{"compound": "WSSe", "system": "2D form", "method": "PET-OMat-S+D3(BJ) (machine-learned potential)", "heat of formation [eV/atom]": -0.65}
{"compound": "MoSiC2", "space_group": "#186", "method": "DFT (PBEsol)", "heat of formation [eV/atom]": 0.28}
{"compound": "Sc2Nb2AuAg", "space_group": "Cm", "method": "DFT (PBE)", "heat of formation [eV/atom]": -0.11}
{"compound": "hafnium silicate", "space_group": "#14", "method": "PW91", "remark": "doubtful: it includes the strain energy of another functional's geometry", "heat of formation [eV/atom]": -3.04, "experiment": "HfSiO4 (I41/amd): formation enthalpy -2050 kJ/mol (powder, 298 K, drop solution calorimetry)"}
{"compound": "RuZrPb2O6", "space_group": "#160", "method": "MACE-MPA-0 (machine-learned potential)", "heat of formation [eV/atom]": -1.85}
{"compound": "molybdenum diselenide", "system": "2D form", "method": "DFT (r2SCAN)", "remark": "doubtful: it includes the strain energy of another functional's geometry", "heat of formation [eV/atom]": -0.73}
{"compound": "Al2TeSe", "system": "sheet", "method": "PBE+D3(BJ)", "heat of formation [eV/atom]": -0.38}
{"compound": "MgSiS3", "system": "sheet", "method": "DFT (r2SCAN)", "remark": "doubtful: it includes the strain energy of another functional's geometry", "heat of formation [eV/atom]": -0.66}
{"compound": "Hf2CoP", "space_group": "P21/m", "method": "MACE-MPA-0 (machine-learned potential)", "heat of formation [eV/atom]": -0.94}
{"compound": "MoWGe2Si2", "space_group": "P4mm", "system": "2 + 2 superlattice", "method": "SevenNet-l3i5 (machine-learned potential)", "heat of formation [eV/atom]": -0.23}
{"compound": "RuZrPbSnO6", "space_group": "#160", "system": "(1+1) SL", "method": "DFT (LDA)", "remark": "doubtful: it includes the strain energy of another functional's geometry", "heat of formation [eV/atom]": -2.07}
{"compound": "K2SeBr6", "space_group": "Fm-3m", "method": "SCAN", "remark": "doubtful: it includes the strain energy of another functional's geometry", "heat of formation [eV/atom]": -1.14}
{"compound": "ordered Al0.5Ga0.5P0.5As0.25Sb0.25", "space_group": "#8", "system": "(4+4) SL", "method": "PET-OMAD-S (machine-learned potential)", "heat of formation [eV/atom]": -0.32}
{"compound": "TiTaV2C4", "space_group": "#10", "system": "(1+1) SL", "method": "SevenNet-l3i5 (machine-learned potential)", "heat of formation [eV/atom]": -0.63}
{"compound": "ordered Hg0.5Zn0.5Se0.5Te0.5", "space_group": "#25", "method": "PET-OMAD-S (machine-learned potential)", "heat of formation [eV/atom]": -0.33}
{"compound": "PdCs2C2", "space_group": "#164", "method": "PET-MAD-S 1.6 (machine-learned potential)", "heat of formation [eV/atom]": -0.10}